Simulation summary

CoPt$_{2}$Ge$_{4}$ (C2/m); r²SCAN+rVV10; energy of formation -0.3 eV per atom
CaMg$_{4}$Rh (Pmma), Mg$_\text{Ca}^{0}$ center, 24-atom cell, from the pure elements; optB86b-vdW (remark: doubtful: it includes the strain energy of another functional's geometry); defect formation energy 0.8 eV
Pt$_{5}$GaAs (P4/mmm); HSE06 hybrid DFT; density of states within about 0.4 eV of the Fermi level 0.136 states/eV per atom
WMoS$_{4}$ (Pc), sheet, 2 layers; HSE06+D3; calculated smallest direct gap 2.313 eV; hole mass (harmonic mean over directions) 1.114 m_e [expt.: bulk Mo0.5W0.5S2 (alloy, 2H, P63/mmc): smallest direct gap = 1.94 eV (80 K, reflectance spectroscopy)]
BiSb2GaTe6 (P1), sheet, 2 layers; rVV10; calculated smallest direct gap 0.644 eV
Ti$_{3}$Rh$_{3}$Pt$_{3}$CuPd$_{2}$ (P-1); HISS+SOC; volume 14 Å³ per atom
AgIn$_{2}$Te$_{3}$I(010) surface (Cm), 8.9 Å film; AM05; ionization potential 4.8 eV
MgV$_{2}$P$_{2}$O$_{10}$ (C2/m), Al$_\text{V}$ center, 1 in 6; BEEF-vdW (remark: doubtful: it includes the strain energy of another functional's geometry); substitution energy 0.4 eV
CsO4Br (I41/amd), neutral Br vacancy, 24-atom cell; r²SCAN+SOC (remark: doubtful: the run may have ended in a false, metastable or unconverged electronic or spin state); net spin moment of the cell 3 μB; largest spin moment on one atom 0.627 μB
PdNiSn$_{4}$(010) surface (P2$_{1}$/c), 7.0 Å film; HSE03 (remark: doubtful: the cells may differ in a second way, such as a distortion that only some of them made, so their differences needn't come from the stated change); density of states within about 0.2 eV of the Fermi level 0.224 states/eV per atom
RuIrCu, (101) film, about 10 Å thick; HSE06 hybrid DFT; density of states within about 0.2 eV of the Fermi level 0.661 states/eV per atom
LaZn3Si (I4mm), (100) surface, 8.3 Å film; DFT (PBEsol); work function 3.8 eV
Sc$_{5}$IrPt$_{4}$ (P4/mmm); vdW-DF-cx; density of states within about 0.2 eV of the Fermi level 0.565 states/eV per atom
Sr3Cu4Al2 (C2/m), Ba substituting for Sr (15-fold site), 1 in 9; r2SCAN meta-GGA; substitution energy 0.2 eV
LaNi2In (R-3m), (11-20) surface, 6.6 Å film; r2SCAN meta-GGA; surface energy 1.2 J/m²
Ga$_{2}$Al$_{3}$(10-11) surface (R-3m), 10.0 Å film; DFT (PBEsol); work function 4.2 eV